Computed values

In2Al2P3As (P-4m2)
functional: HSE06 hybrid DFT
calculated band-gap energy: 2.0 eV

Br2 Ca1 Cl4 Sb1 Tl1 (#5), uniaxial ε_[001] = +3%, ε$_{⊥}$ = 0
functional: DFT (PBEsol)
calculated band-gap energy: 2.9 eV

Cd3Zn3S2Te4 (Cm)
functional: HSE06 hybrid DFT
calculated band-gap energy: 1.0 eV

Sr2Sn4Sb3As (Cm)
functional: DFT (PBEsol)
remark: doubtful: the gap is so narrow that the bands may be crossed or inverted
calculated band-gap energy: 0.1 eV

vanadium(III) oxybromide (#59)
functional: HISS
calculated band-gap energy: 3.4 eV

ordered Mg$_{0.4}$Zn$_{0.6}$S$_{0.8}$Te$_{0.2}$ (#160), (0001) biaxial strain, ε = +0.75%
functional: optB88-vdW
calculated band-gap energy: 0.2 eV

Cr4SeS7 (Cm)
functional: HSEsol
remark: doubtful: a missing or small moment may come from starting with too little spin, or none
calculated band-gap energy: 0.7 eV

AlBN2 (Cm), +0.5% biaxial strain in the (010) plane
functional: HSE06 hybrid DFT
calculated band-gap energy: 3.5 eV

In1 Rh2 Sn3 (#42)
functional: r2SCAN meta-GGA
calculated band-gap energy: 0.0 eV

rock-salt yttrium nitride (#225), (001) biaxial strain, ε = +1%
functional: HISS
calculated band-gap energy: 1.6 eV
observed: unstrained YN (Fm-3m): band gap = 1.5 eV

ordered Sc$_{3}$Bi$_{2}$Se$_{0.5}$S$_{0.5}$ (#12)
functional: HSE06 hybrid DFT
calculated band-gap energy: 0.0 eV

ordered ScP$_{0.25}$As$_{0.75}$ (#65)
functional: optB88-vdW
calculated band-gap energy: 0.0 eV

ordered In$_{0.5}$Ga$_{0.25}$Al$_{0.25}$P (#8)
functional: B1WC
calculated band-gap energy: 1.9 eV
observed: In0.5Ga0.25Al0.25P (alloy, F-43m): band gap = 2.25 eV (disordered alloy, at direct-indirect crossover composition)

Ge1 Lu2 Mg1 O6 (#146)
functional: HSE06 hybrid DFT
calculated band-gap energy: 6.0 eV

Cu2 Mg1 Pd3 (#164)
functional: r2SCAN+rVV10
calculated band-gap energy: 0.0 eV

ordered AlAs$_{0.75}$Sb$_{0.25}$ (#25), at 1.5 gigapascals
functional: HSE06 hybrid DFT
calculated band-gap energy: 1.4 eV

ordered In$_{0.2}$Ga$_{0.4}$Al$_{0.4}$Sb (#119)
functional: M08-SO
calculated band-gap energy: 2.1 eV

ordered Hg$_{0.25}$Mg$_{0.75}$Se$_{0.75}$Te$_{0.25}$ (#156), (11$\bar{2}$0) biaxial strain, ε = -1.2%
functional: r2SCAN+D3(BJ)-ATM
calculated band-gap energy: 1.0 eV

La1 S1 Se1 Tl1 (#187)
functional: HSE06 hybrid DFT
calculated band-gap energy: 2.3 eV

2H-SnS2 (P-3m1), +1.6% biaxial strain in the (10-10) plane
functional: r2SCAN+rVV10
calculated band-gap energy: 1.6 eV
observed: unstrained SnS2 (P-3m1): band gap = 2.34 eV (indirect absorption edge at 5-300 K)

Ca2In4S7O (R3m)
functional: HSE06 hybrid DFT
calculated band-gap energy: 2.2 eV

Lu1 O2 Sc1 Y6 (#225)
functional: rMS-RPBEl
calculated band-gap energy: 0.0 eV

Au5 Cr1 (#123)
functional: PBEsol+SOC
remark: not the ground state
calculated band-gap energy: 0.0 eV

InBiO2 (P63/mmc), -1.2% biaxial strain in the (11-20) plane
functional: DFT (PBEsol)
calculated band-gap energy: 0.0 eV